NiGe₂O₆ [P4₂/mnm, no. 136], (1 1 0) face, NSP calculation by DFT-r2SCAN => surface energy 1.07 J/m²
In7AsP6 [Cmc21] by HSE06 with spin-orbit coupling => calculated band gap 1.23 eV
CoTeSe [P2₁3, no. 198] by DFT-r2SCAN => volume 19.3 Å³ per atom
potassium bismuth protactinium oxide (K₂BiPaO₆) [Fm3̄m, no. 225], (2 1 0) face by DFT-r2SCAN => surface energy 1.13 J/m²
Hf5Ti2Sn2N6 [P-3m1], (0001) surface, slab: large by the study of adsorption in BEEF-vdW (on RPBE's structures) => spread of the adsorption energy of H over BEEF-vdW's ensemble 0.08 eV, spread of the adsorption energy of OH over BEEF-vdW's ensemble 0.14 eV, spread of the adsorption energy of H less that of OH over BEEF-vdW's ensemble 0.12 eV
copper tin arsenide (CuSn₂As₃) [Cmc2₁, no. 36], (0 1 0) face by RPBE (remark: relaxed again to a volume 9% larger than its try's) => adsorption energy of H by RPBE 0.19 eV, adsorption energy of OH by RPBE 0.74 eV, adsorption energy of H less that of OH by RPBE -0.55 eV
CuCr2Cl6 [Cm] by DFT-r2SCAN => density 3.24 g/cm³, energy above competing phases 103 meV/atom, cohesive energy 3.33 eV/atom, states at Fermi level 0.56 per eV per atom
CsSiAsTe [P4̄3m, no. 215] by DFT-r2SCAN => density 2.93 g/cm³, energy above competing phases 111 meV/atom, cohesive energy 3.16 eV/atom
Ta-Ni-Pd compound Ta₇Ni₁₈Pd₃ [C2/m, no. 12] by DFT-r2SCAN => net magnetic moment 0.00 μB per atom
La4GaTe3 [P2/c] by DFT-HSE06 => calculated band gap 0.00 eV
UNi2P2 [I4/mmm], compare: structure by RPBE against the same structure => energy in RPBE above the lower structure in its try's report 48 meV per atom
KLiMg11O10F4 [P-3m1] by DFT-r2SCAN => shear modulus 67 GPa, Young's modulus 166 GPa
barium vanadium oxide (BaVO₃) [Pm3̄m, no. 221] by DFT-r2SCAN => net magnetic moment 0.20 μB per atom
Rb₁₇Na₆InAl₈F₄₈ [R3m, no. 160] by DFT-r2SCAN => density 3.89 g/cm³, energy above competing phases 29 meV/atom, cohesive energy 4.55 eV/atom
magnesium zinc selenide (Mg₁₁ZnSe₁₂) [P3m1, no. 156] by r²SCAN+rVV10 => density 4.40 g/cm³, energy above competing phases 39 meV/atom, cohesive energy 3.63 eV/atom
gold scandium oxide (AuScO₂) [R3̄m, no. 166] by DFT-HSE06 => calculated least direct gap 2.95 eV
TiGeO₄ [P2/c, no. 13] by r²SCAN, Reuss's bound at 300 K => Reuss bulk modulus at 300 K by r2SCAN 238.7 GPa
rubidium orthoborate [R3̄c, no. 167] by DFT-HSE06 => calculated band gap 3.23 eV
Gd2O3 [Cmce] by DFT-r2SCAN => bulk modulus 123 GPa [experiment: Gd2O3 (Ia-3): bulk modulus = 125 GPa (powder, equation of state)]
yttrium disilicate [P2/c, no. 13] by r²SCAN+rVV10 => formation energy -3.51 eV per atom
α-lead(II) oxide by DFT-HSE06 => calculated band gap 1.89 eV [experiment: band gap = 1.9 eV (tetragonal, indirect)]
Cs3LaThSnS6 [P6322], (11-22) surface by r²SCAN+rVV10 => surface energy 0.51 J/m²
sodium hafnium nitride (Na₂Hf₆N₇) [R3̄m, no. 166] by r²SCAN+rVV10 => volume 13.2 Å³ per atom
SrAs3 [C2/m] by DFT-HSE06 => calculated band gap 0.00 eV